Computed values

* Li4GeS4 [Pnma]: optB88-vdW energy of formation -1.2 eV per atom
* PbCrO4 [P21/c], on the r2SCAN structure: CAM-B3LYP calculated least direct gap 5.80 eV [observed: band gap = 2.3 eV]
* rocksalt europium(II) selenide [Fm$\bar{3}$m]: rVV10 (remark: the same as without the splitting, since it is a metal in rVV10) highest phonon at Γ with LO-TO splitting 140 cm⁻¹ [observed: zone-centre LO phonon = 189 cm⁻¹ (cubic, 2 K, IR measurement)]
* InNaSe$_2$ [R$\bar{3}$m]: SCAN energy of formation -1.0 eV per atom
* wulfenite (lead(II) molybdate): rVV10 lattice constant a 5.499 Å, lattice constant c 12.199 Å [observed: a = 5.47, c = 12.18 Å (scheelite)]
* Hg$_3$Tl$_2$S$_4$ [C2/c], geometry from r2SCAN plus rVV10 nonlocal correlation: r²SCAN0 calculated least direct gap 3.26 eV
* rocksalt lithium chloride [Fm$\bar{3}$m]: r2SCAN volume 17 Å³ per atom [observed: volume = 17.00 Å³/atom (diffraction)]
* RhCeAs [Pnma]: OFR2 elastic constant C33 224 GPa, elastic constant C44 30.4 GPa, elastic constant C66 39.7 GPa
* perovskite KZnF3 [Pm-3m]: rev-vdW-DF2 lattice constant a 4.081 Å [observed: a = 4.06 Å (perovskite, cubic perovskite cell)]
* KSbSe$_2$ [P$\bar{1}$], geometry from r2SCAN plus rVV10 nonlocal correlation: CAM-B3LYP calculated least direct gap 4.60 eV
* NaAsSe$_2$ [Pbca]: HSE06+D3 calculated band gap 1.6 eV [observed: NaAsSe2 (Pc): band gap = 1.75 eV (powder, optical absorption edge)]
* In$_2$BaO$_4$ [P2$_1$/c]: rev-vdW-DF2 calculated least direct gap 1.30 eV [observed: band gap = 2.8 eV (monoclinic, powder, diffuse reflectance)]
* Li3N [P6/mmm]: PBE0 lattice constant a 3.596 Å, lattice constant c 3.840 Å [observed: a = 3.665, c = 3.89 Å (Li3N type, hP4)]
* half-Heusler MnPtSn [F-43m]: rev-vdW-DF2 energy of formation -0.3 eV per atom
* Ba$_3$V$_2$O$_8$ (barium orthovanadate) [R$\bar{3}$m]: PBE0 calculated band gap 6.3 eV [observed: optical gap = 4.0 eV (rhombohedral, fundamental absorption boundary, optical absorption)]
* rhombohedral perovskite lanthanum aluminum oxide: r²SCAN, Reuss's bound at 300 K bulk modulus 192 GPa [observed: bulk modulus = 190 GPa]
* cubic titanium dihydride: r2SCAN energy of formation -0.5 eV per atom [observed: formation enthalpy = -144.4 kJ/mol (powder, experimental value quoted from a compilation)]
* Cs3Sb2I9 [P-3m1]: r²SCANh calculated band gap 2.1 eV [observed: band gap = 2.05 eV (layered perovskite)]
* Rh$_2$GdSi$_2$ [I4/mmm]: LAK volume 17 Å³ per atom
* TlPbI3 [Cmcm]: r²SCAN+rVV10 lattice constant a 4.617 Å, lattice constant b 14.915 Å, lattice constant c 11.796 Å [observed: a = 4.622, b = 14.871, c = 11.814 Å (295 K, powder X-ray diffraction, on the paper's own axes)]
* Cr$_3$B$_4$ [Immm]: PBE+D3 energy of formation -0.5 eV per atom [observed: formation enthalpy = -281.2 kJ/mol, or -0.4163 eV/atom (orthorhombic, 298 K)]
* InF3 [R-3c]: PET-OMATPES (a learned potential that was trained on r²SCAN), at its own relaxed structure and not DFT's energy of formation -2.8 eV per atom [observed: formation enthalpy = -1189 kJ/mol]
* corundum-type vanadium trioxide [R$\bar{3}$c]: PBE+U energy of formation -2.5 eV per atom [observed: formation enthalpy = -1218.8 kJ/mol (hexagonal, 298 K)]
* rhombohedral SbI3 [R-3]: OFR2 lattice constant a 7.417 Å, lattice constant c 20.790 Å [observed: a = 7.485, c = 20.93 Å (trigonal (red), AsI3 type, 298 K, X-ray powder diffraction)]